DFT results

When ordered SnSe0.2Te0.8 (I4/mmm) is calculated with rev-vdW-DF2, the volume is 32.6 Å³ per atom.
We ran DFT-PBEsol on RuRh2CoAl4 (P4mm) (-0.75% biaxial strain in the (001) plane) and found that its lattice constant a is 2.920 Å, its lattice constant c is 11.80 Å, its density is 7.817 g/cm³, its mean distance to the nearest neighbour is 2.519 Å, its shortest distance from Co to its first shell of neighbours is 2.465 Å and its longest distance from Co to its first shell of neighbours is 2.507 Å.
When SrPbF4 (P4/nmm) (on the lattice of BaPbF4) is calculated with rev-vdW-DF2, the mean electron effective mass is 0.69 electron masses.
We ran PBE+U on Na2MgCrF7 (Imma) and found that its volume is 12.9 Å³ per atom.
When SnSi3C2Ge2 (P3m1) (+2% biaxial strain in the (0001) plane) is calculated with PET-MAD-S 1.6 (machine-learned potential), the energy relative to the unstrained cell is 9.205 meV/atom and the mean in-plane stress, positive in tension is 4.249 GPa.
When ordered Sc0.625Al0.375N (Pm) is calculated with DFT-PBEsol, the calculated band gap is 0.41 eV.
We ran DFT-PBE on AlCl3 (R-3c) and found that its shear modulus (Hill average) is 30.84 GPa, its Young's modulus (Hill average) is 71.90 GPa, its elastic constant C11 is 65.29 GPa, its elastic constant C12 is 5.81 GPa and its elastic constant C13 is 24.44 GPa.
We ran Tersoff (force field) on ordered Ge0.2Si0.8 (R-3m) (-0.75% uniaxial strain along [1-100]) and found that its volume is 20.4 Å³ per atom.
We ran DFT-PBEsol on ordered InGa0.5Al0.5O3 (R3) (+3% biaxial strain in the (11-20) plane, other dimensions held) and found that its mean distance to the nearest neighbour is 1.995 Å, its shortest distance from O to its first shell of neighbours is 1.924 Å and its longest distance from O to its first shell of neighbours is 2.363 Å.
We ran DFT-PBE on Ce2ZrO6 (Immm) (+0.5% biaxial strain in the (100) plane) and found that its calculated band gap is 1.90 eV.
We ran DFT-PBE on CsCl-type CoFe and found that its net magnetic moment is 2.27 μB per atom. In experiments on it, the saturation moment per atom is 2.35 μB (CsCl type (B2), atomically ordered).
When ThB6 (Pm-3m) (+0.8% biaxial strain in the (001) plane) is calculated with DFT-r2SCAN, the calculated band gap is 0.00 eV. When unstrained ThB6 (CaB6 type, Pm-3m) is measured, the band gap is 0 eV (a metal, no gap).
When ordered Ta1.5Nb1.5Al2 (Amm2) is calculated with MACE-MPA-0 (machine-learned potential), the bulk modulus is 204 GPa.
We ran DFT-PBEsol on LiAgF2 (P63/mmc) and found that its energy relative to the Cm structure is -33.93 meV/atom.
We ran MACE-MPA-0 (machine-learned potential) on a 2D sheet of ordered PtSe0.25S1.75 (+2% biaxial strain in its plane) and found that its energy relative to the unstrained cell is 9.075 meV/atom and its mean in-plane stress, positive in tension is 1.937 N/m.
When ordered In0.75Ga0.25P (Pmm2) (on the lattice of In3GaAs4) is calculated with DFT-PBEsol, the shear modulus (Hill average) is 32.57 GPa, the Young's modulus (Hill average) is 76.38 GPa, the Poisson's ratio (Hill average) is 0.173, the longitudinal speed of sound in a polycrystal is 4.444 km/s, the transverse speed of sound in a polycrystal is 2.796 km/s and the elastic Debye temperature is 306.2 K.
We ran DFT-PBE on RuIr3Si8 (C2/m) and found that its density is 8.045 g/cm³, its mean distance to the nearest neighbour is 2.461 Å, its lattice constant a is 13.41 Å, its lattice constant b is 4.026 Å, its lattice constant c is 7.004 Å and its β of the conventional cell is 99.84 °.
We ran DFT-PBEsol on Ruddlesden-Popper Sr2SnO4 (I4/mmm) (+2% biaxial strain in the (001) plane) and found that its hole mass (harmonic mean over directions) is 1.333 m_e, its energy relative to the unstrained cell is 7.246 meV/atom and its mean in-plane stress, positive in tension is 3.974 GPa.
When PdAu6AgIn2 (P3m1) is calculated with SevenNet-l3i5 (machine-learned potential) (remark: without LO-TO splitting), the highest zone-center phonon frequency is 155 cm⁻¹.
When Si2N2O (Cmc21) is calculated with GW (G0W0 from PBE), the calculated band gap is 7.09 eV.
When quartz (SiO2) (P3_221) (-1% uniaxial strain along [11-20]) is calculated with DFT-PBEsol, the mean electron effective mass is 0.50 electron masses. In the lab, SiO2 (amorphous) shows an electron mass of 0.5 m_e (film, tunnelling effective mass, thermally grown thin oxide, Fowler-Nordheim tunnelling).
We ran DFT-r2SCAN on KAgCl2 (P-3m1) and found that its mean electron effective mass is 0.39 electron masses.
When Bi2TiMoO8 (C2) is calculated with PET-MAD-S 1.6 (machine-learned potential), the lowest optical phonon at the zone centre (negative if imaginary) is 25.65 cm⁻¹.
When Sc3CdB (Pm-3m) (at 6 GPa) is calculated with DFT-r2SCAN, the density of states within about 0.2 eV of the Fermi level is 1.313 states/eV per atom.
We ran rSCAN on half-Heusler TiNiGe (F-43m) (remark: without LO-TO splitting) and found that its highest zone-center phonon frequency is 288 cm⁻¹.
We ran DFT-PBE on Ba3ZrHf2O9 (P4/mmm) (remark: doubtful) and found that its hole mass (harmonic mean over directions) is 1.170 m_e.
We ran PET-OMat-S (machine-learned potential) on HfZr2Nb2N5 (Immm) (+1% biaxial strain in the (001) plane) and found that its energy relative to the unstrained cell is 3.007 meV/atom and its mean in-plane stress, positive in tension is 4.144 GPa.
When NbRuCo3Cu3 (P-4m2) is calculated with DFT-PBE, the density of states within about 0.2 eV of the Fermi level is 0.926 states/eV per atom, the spin polarisation near the Fermi level is -43.43 % and the largest spin moment on one atom is 1.341 μB.
When C (P43212) is calculated with DFT-PBEsol, the bulk modulus is 418 GPa. As measured, C (diamond, Fd-3m) has a bulk modulus of 443 GPa.
When Li7Sn2 (Cmmm) (+1% uniaxial strain along [010]) is calculated with rev-vdW-DF2, the volume is 18.0 Å³ per atom. In the lab, unstrained Li7Sn2 (Cmmm) shows a volume of 17.84 Å³/atom (diffraction).
We ran MACE-MPA-0 (machine-learned potential) on RhCd2 (P4/mmm) (+1.6% biaxial strain in the (001) plane) (remark: without LO-TO splitting) and found that its highest zone-center phonon frequency is 183 cm⁻¹.
When a 2D sheet of WTe2 (-3% uniaxial strain along a shortest lattice vector) is calculated with SCAN, the calculated band gap is 1.31 eV.